DFT results

Ta3Ni [Pm-3n, no. 223] was studied in LAK, where its average volume per atom equals 17 Å³/atom.
U2PN2 [I4/mmm, no. 139] was studied in MACE-MPA-0 (machine-learned potential), where its average volume per atom equals 16 Å³/atom.
GaAl2P3 [Cc, no. 9] (under uniaxial strain of +1% in the [100] direction) was studied in HSE06, where its average volume per atom equals 21 Å³/atom.
Within PET-OMat-S (machine-learned potential), Ti4IrNi3 [R-3m, no. 166] is found to have an average volume per atom of 14 Å³/atom.
Within PBEsol, Nb5W4 [I4/mmm, no. 139] is found to have an average volume per atom of 17 Å³/atom.
Within r2SCAN+rVV10, AlNF [C2/m, no. 12] is found to have an average volume per atom of 20 Å³/atom.
Within HSEsol, cubic ZrO2 [Fm-3m] is found to have an average volume per atom of 11 Å³/atom. Measurements on it find a volume of 10.99 Å³/atom (diffraction).
Within r2SCAN, Co3PtNi4 [P4/mmm, no. 123] is found to have an average volume per atom of 11 Å³/atom.
Within r2SCAN, AgScInAl [Pmmm, no. 47] (under uniaxial strain of +0.75% in the [010] direction) is found to have an average volume per atom of 19 Å³/atom.
CoPd7Si2 [I4/mmm] was studied in PBEsol, where its average volume per atom equals 15 Å³/atom.
Y3InN2 [P63/mmc, no. 194] was studied in optPBE-vdW, where its average volume per atom equals 19 Å³/atom.
Within PBEsol, LiY2RuO6 [C2/m, no. 12] is found to have an average volume per atom of 11 Å³/atom.
Within r2SCAN, Li2BaCd2Ge2 [R-3m, no. 166] is found to have an average volume per atom of 23 Å³/atom.
Ti4TaC5 [I4/m, no. 87] was studied in LDA, where its average volume per atom equals 10 Å³/atom.
Within rev-vdW-DF2, TaSeS [R3m, no. 160] (ordered R3m structure with 25% unlike-atom pairs) is found to have an average volume per atom of 21 Å³/atom.
In2HfBr2I4 [C2/m, no. 12] (+1.5% (100) biaxial strain) was studied in MACE-MPA-0 (machine-learned potential), where its average volume per atom equals 42 Å³/atom.